Simulation summary

barium iron tantalate (P4/mmm), neutral v_O (next to 2 Fe), simulation box of 30 atoms / hybrid DFT (HSE06) (remark: not the ground state) / density of states within about 0.4 eV of the Fermi level: 0.057 states/eV per atom / spin polarisation near the Fermi level: -79.54 % / net spin moment of the cell: 13.04 μB / largest spin moment on one atom: 3.912 μB
GaAl2As3 (P63mc) / GW (G₀W₀@r²SCAN) / theoretical smallest direct gap: 2.099 eV
ordered Sc4FeIn0.5Ga2.5 (I4/mmm) / DFT-PBEsol / formation energy: -0.5 eV per atom
LaKSiS4 (P2_1) / r²SCANh / theoretical widest gap near the Fermi level: 3.787 eV / theoretical gap between filled and empty levels: 3.787 eV
Ni-Ag-Al compound NiAgAl2 (Fm-3m) / DFT (r2SCAN) / density: 6.619 g/cm³ / mean distance to the nearest neighbour: 2.619 Å / mean distance from Ni to its 8 nearest neighbours: 2.619 Å / mean distance from Ag to its 8 nearest neighbours: 2.619 Å
Mg-V-Rh compound Mg3VRh4 (R-3m), (10-10) face, 5.0 Å thick / DFT (r2SCAN) / mean distance to the nearest neighbour: 2.460 Å / distance between the film's outermost nuclei: 4.374 Å / shortest distance between two atoms: 2.198 Å
Nb-V-Mo compound NbVMo6 (P4/mmm) / DFT (r2SCAN) / density of states within about 0.4 eV of the Fermi level: 0.516 states/eV per atom
2H β-gallium selenide, Pt_Ga, 1 out of 16 / DFT (LDA) (remark: doubtful: it includes the strain energy of another functional's geometry) / substitution energy: 2.2 eV
(010) ordered In0.8Ga0.2Te surface (Immm), 6.1 Å thick / DFT-PBEsol / work function: 4.4 eV
Ba-Pd-Ga compound Ba3Pd2Ga2 (Immm), (100) face, 4.3 Å thick / PET-MAD-S 1.6 (machine-learned potential) / surface energy: 0.7 J/m²
Ba-Ag-Sn compound BaAg2Sn2 (I4/mmm) / DFT (r2SCAN) / lattice constant a: 4.844 Å / lattice constant c: 11.52 Å / density: 7.255 g/cm³ / mean distance to the nearest neighbour: 2.996 Å / shortest distance between two atoms: 2.815 Å; vs observed: a = 4.81, c = 11.35 Å (single crystal, single-crystal X-ray diffraction), density 7.47 g/cm³ (ThCr2Si2 type, X-ray density, X-ray diffraction)
OsOCl2 (Immm) / rVV10 / density of states within about 0.4 eV of the Fermi level: 0.219 states/eV per atom
rubidium lithium chromium iodide Rb2LiCrI6 (P-3m1), (10-10) face, 6.8 Å thick / DFT (LDA) / largest spin moment on one atom: 2.948 μB
sodium gold hafnium telluride NaAu3HfTe4 (P-43m), neutral v_Te, simulation box of 36 atoms / SCAN+rVV10 / theoretical widest gap near the Fermi level: 0.354 eV / theoretical gap between filled and empty levels: 0.354 eV
ordered Cd0.4Zn0.6S0.4Te0.6 (R3m), neutral v_S (next to 1 Cd and 3 Zn), simulation box of 30 atoms / DD-RSH-CAM / theoretical widest gap near the Fermi level: 2.140 eV / theoretical gap between filled and empty levels: 2.140 eV
(110) cubic BiRb3 surface, 9.5 Å thick / hybrid DFT (HSE06) / ionization energy: 2.8 eV
V-Pd-Cu compound V3PdCu (I4mm) / hybrid DFT (HSE06) / theoretical band gap: 0.0 eV
tantalum nickel phosphide Ta4NiP (P4/mcc) / r²SCAN+rVV10 / formation energy: -0.5 eV per atom
PdTe5 (P2/m), (100) surface, 5.1 Å film / hybrid DFT (HSE06) / theoretical band gap: 0.2 eV
zircon-type yttrium orthovanadate, Ir_V, x_Ir = 16.7% / mBEEF (remark: doubtful) / theoretical widest gap near the Fermi level: 1.514 eV; vs observed: undoped YVO4 (I41/amd): band gap 3.7 eV (host lattice of activated phosphor)
Ca3Zn2Si4 (C2/m), (110) surface, 7.7 Å film / DFT (r2SCAN) / surface energy: 1.0 J/m²
sodium lithium neptunium oxide Na2Li2NpO5 (Cm), (010) face, 4.5 Å thick / HSE12s / ionization energy: 5.8 eV
Ti5TaC4Si2 (P-3m1), neutral v_Ti (site 3 of 3), simulation box of 48 atoms / optB88-vdW / density of states within about 0.4 eV of the Fermi level: 0.347 states/eV per atom
Fe4Co5 (I4/mmm), (110) surface, 11.9 Å film / DFT (r2SCAN) / theoretical band gap: 0.0 eV